Q: What does HSE06 hybrid DFT give for the vanadium palladium carbide V$_2$Pd$_2$C (R$\bar{3}$m, #166)?
A: The theoretical band gap is 0.00 eV.

Task: estimate the HSE06 hybrid DFT result for the (110) facet of copper iridium sulfide CuIrS$_2$ (P2$_1$/m, #11) (film 12.2 angstroms in thickness).
Answer: theoretical band gap 1.73 eV

Q: What does DFT-LDA give for the (010) KCNSe surface (P2$_1$/c, #14) (film 3.7 angstroms in thickness)?
A: The theoretical band gap is 3.58 eV.

Q: What does HSE06 hybrid DFT give for the (110) intermetallic AuAgCu$_2$ surface (Pmmm, #47) (film 8.8 angstroms in thickness)?
A: The theoretical band gap is 0.00 eV.

Q: What does HISS give for the (100) surface of ZrGaSe (P4/nmm) (5.5 Å film)?
A: The theoretical band gap is 0.00 eV.

Task: estimate the r2SCAN meta-GGA result for the (100) intermetallic TaPtNiCu surface (I$\bar{4}$m2, #119) (film 5.7 angstroms in thickness).
Answer: theoretical band gap 0.00 eV

Q: What does DFT-LDA give for CrRh2 (Cmcm)?
A: The theoretical band gap is 0.00 eV.

Q: What does HSEsol give for the (110) facet of magnesium zinc oxide Mg$_5$ZnO$_6$ (P$\bar{4}$m2, #115) (film 11.9 angstroms in thickness)?
A: The theoretical band gap is 3.39 eV.

Q: What does HLE17 give for the (100) AgZn$_2$BO$_4$ surface (I$\bar{4}$2m, #121) (film 7.1 angstroms in thickness)?
A: The theoretical band gap is 1.54 eV.

Task: estimate the HSE06 hybrid DFT result for Ti2CoCu (Fm-3m).
Answer: theoretical band gap 0.00 eV

In the lab, LaLuO3 (Pnma) shows an optical gap of 5.6 eV (at an unstated temperature, on a single crystal).
Q: What does r2SCAN meta-GGA give for the (11$\bar{2}$0) facet of lanthanum lutetium oxide (LaLuO$_3$) (P3m1, #156) (film 7.5 angstroms in thickness)?
A: The theoretical band gap is 3.25 eV.

Task: estimate the DFT (PBEsol) result for the (100) facet of scandium selenide Sc$_2$Se (Pnma, #62) (film 10.8 angstroms in thickness).
Answer: theoretical band gap 0.00 eV